formula; space group; system; functional; computed band gap [eV]; experiment
rubidium hexachloroplumbate(IV) (Rb2PbCl6); Fm-3m; -; GGA-PBE; 1.26; -
ScAlN2; P4/mmm; -; DFT-LDA; 0.50; -
rock-salt lithium fluoride; -; +2% [001] uniaxial strain; GGA-PBEsol; 8.96; unstrained LiF (Fm-3m): band gap = 13.7 eV (single crystal, direct)
dilithium cyanamide (Li2CN2); I4/mmm; +2% [001] uniaxial strain; GW (G0W0@PBEsol); 5.97; -
zinc-blende cadmium(II) telluride; -; -; HSE06@PBE; 1.45; band gap = 1.56 eV (0 K)
InAlP2; P3m1; -; r2SCAN+D4; 1.78; Al0.5In0.5P (alloy, F-43m): smallest direct gap = 2.69 eV (film, 5 K)
GaAl2NP2; P3m1; (0001)-plane biaxial strain: -2.25%; PBE0; 1.47; -
ScInN2; P3m1; -; GW (G0W0@PBE); 2.10; -
CaB2SnO6; R-3; -; LAK; 4.89; -
Rb2NaRhF6; Fm-3m; constrained to the K2NaRhF6 lattice; DFT-LDA; 1.83; -
zinc-blende aluminium antimonide; -; -; PBE+D3(BJ); 1.22; band gap = 1.6 eV (zincblende, 0 K)
2H-carborundum; -; (10-10)-plane biaxial strain: -0.5%; GW (G0W0@PBE); 3.12; unstrained SiC (2H, P63mc): band gap = 3.2 eV
wurtzite ZnTe; P63mc; -; DFT-LDA; 1.12; ZnTe (P63mc): band gap = 2.3 eV (nanostructure, micro-photoluminescence of single nanowires at room temperature)
rock-salt NaBr; Fm-3m; -; GW (G0W0@PBE); 6.76; band gap = 7.4 eV
W4Nb; R-3m; -; WC; 0.00; -
cubic strontium difluoride; Fm-3m; P = 15 GPa; HSE06+D3(BJ); 10.03; -
A15 Nb3Sb; -; -2.4% [001] uniaxial strain; vdW-DF2; 0.00; unstrained Nb3Sb (A15, Pm-3n): band gap = 0 eV (a metal, no gap)
cubic aluminium arsenide; -; -; MS2; 1.80; band gap = 2.2 eV (zinc blende, 300 K)
BGaP2; P-4m2; -; HSE06@PBE; 1.02; -
GaAl2N3; I4/mmm; -0.75% biaxial strain in the (100) plane; PBE0@PBE; 4.77; GaAl2N3 (alloy, P63mc): band gap = 4.87 eV (film, optical transmittance and reflectance)
zinc-blende ZnS; -; (001)-plane biaxial strain: -1.2%; HSE06@PBE; 3.43; unstrained ZnS (zincblende, F-43m): band gap = 3.54 eV (300 K, direct)
HfPtSi; F-43m; (001)-plane biaxial strain: -1.2%; DFT-LDA; 1.29; -
MgHgSe2; R3m; -; HSE06@PBE; 1.06; -
AlBPSb; P3m1; at 3 GPa; PBE0; 2.00; -